Computed values

InI2 (indium diiodide) [Pnna] | r2SCAN+rVV10 | volume: 42.2 Å³/atom; vs measured: volume 42.98 Å³/atom (diffraction)
CaYGa3O7 [Cmm2] | r2SCAN meta-GGA | mean electron effective mass: 0.42 m_e